Formula & Symmetry & experiment & Method & Result \\
\hline
orthorhombic aluminum oxychloride (AlOCl) & Pmmn, No. 59 & volume 16.71 Å³/atom (diffraction) & PBE+D3(BJ) & average volume per atom 14.9 Å³/atom \\
orthorhombic Ni2GeNb & Pmmn, No. 59 & - & DFT (PBE) & density of electronic states g(E) within roughly 0.2 eV on either side of the Fermi level 0.923 states/eV per atom \\